PrPS4 (I41/acd): theory against experiment

### Volume
| source | value | notes |
|---|---|---|
| DFT (r2SCAN) | 24.7 Å³/atom | calculated |
| lab | 24.02 Å³/atom | diffraction |